Simulation summary

formula & space group & system & theory & remark & result & lab value \\
\hline
CoNiSi4 & P4/mmm & -4.5% biaxial strain in the (001) plane & DFT-LDA & - & calculated band gap 0.0 eV & - \\
LiBF4 & Cmcm & - & RPBE & - & calculated band gap 8.6 eV & - \\
rock-salt AgCl & Fm-3m & - & r²SCAN+D3(BJ) & - & Poisson's ratio from the Hill-averaged bulk and shear moduli 0.428; polycrystalline longitudinal sound velocity 3.420 km s⁻¹; transverse elastic wave velocity in the polycrystal 1.211 km s⁻¹; Θ$_{D}$ (elastic) 149.0 K & Poisson's ratio 0.41 (cerargyrite), longitudinal speed of sound 3.132 km/s (rock salt, 293 K, Hill average of single-crystal constants, ultrasonic pulse), transverse speed of sound 1.206 km/s (rock salt, 300 K, Hill average of single-crystal constants, ultrasonic pulse), Debye temperature 183 K (298 K, calorimetric, fitted to room-temperature data) \\
LiAgCl2 & P4/mmm & - & GGA-PBE & - & calculated direct band gap 3.512 eV & - \\
stannite AZTS & - & (110) in-plane biaxial strain of +1.5% & HSE06@PBE & - & calculated band gap 1.2 eV & - \\
Cd$_{3}$PAs & Cmme, orthorhombic & - & GGA-PBEsol & - & DOS near E$_{F}$ (about ±0.2 eV) 0.214 states/eV per atom & - \\
rock-salt calcium monosulfide & Fm-3m, cubic & (111) in-plane biaxial strain of +2.4% & PET-OMat-S (machine-learned potential) & without LO-TO splitting & ω$_{max}$(Γ) 201 cm^-1 & unstrained CaS (Fm-3m): highest zone-centre phonon 232 cm⁻¹ (infrared spectroscopy) \\
CoNiGeSi & Pmm2, orthorhombic & (010) in-plane biaxial strain of -2.4% & GGA-PBEsol & - & lattice constant a 2.897 Å; lattice constant b 3.444 Å; length of lattice vector c 4.639 Å; D$_{calc}$ 7.831 g/cm3; average nearest-neighbor distance 2.294 Å; shortest bond length from Ni to its first coordination sphere 2.315 Å & - \\
GaAl2As3 & I-4m2 & +2% uniaxial strain along [001] & PBEsol+D3(BJ) & - & calculated direct band gap 1.311 eV & - \\
ZnSiN2 & R-3m & -3% biaxial strain in the (0001) plane & GGA-PBEsol & - & strain energy E$_{s}$ 32.91 meV per atom; mean in-plane stress σ$_{∥}$ (positive = tensile) -21.88 GPa & - \\
MnFe$_{5}$Co & Cm, monoclinic & - & SevenNet-l3i5 (machine-learned potential) & without LO-TO splitting & ω$_{max}$(Γ) 256 cm^-1 & - \\
Na$_{4}$BaCS & P-6m2, hexagonal & - & GGA-PBEsol & - & D$_{calc}$ 2.589 g/cm3; average nearest-neighbor distance 2.731 Å; lattice constant a 4.914 Å; length of lattice vector c 8.382 Å; average distance from the Ba site to its 3 nearest neighbors 2.837 Å & - \\
TaVSe$_{5}$ & Pmc2$_{1}$, orthorhombic & - & GGA-PBEsol & - & formation energy from the elements -0.3 eV per atom & - \\
L12 TaCo3 & Pm-3m & +1.5% biaxial strain in the (110) plane, other dimensions held & CHGNet 0.3.0 (machine-learned potential) & - & strain energy E$_{s}$ 8.543 meV per atom; mean in-plane stress σ$_{∥}$ (positive = tensile) 6.778 GPa & - \\
lithium zinc antimonide (LiZnSb) & P6$_{3}$mc, hexagonal & uniaxial strain ∥ [010]: -2.4% & DFT-LDA & - & calculated direct band gap 0.549 eV & - \\
CdMnAsCl & R3m & -2% biaxial strain in the (10-10) plane & GGA-PBE & not the ground state & lattice constant a 4.325 Å; length of lattice vector c 20.74 Å; D$_{calc}$ 4.222 g/cm3; average nearest-neighbor distance 2.533 Å; shortest bond length from Mn to its first coordination sphere 2.504 Å; d$_{max}$ from Mn to its first coordination shell 2.560 Å & - \\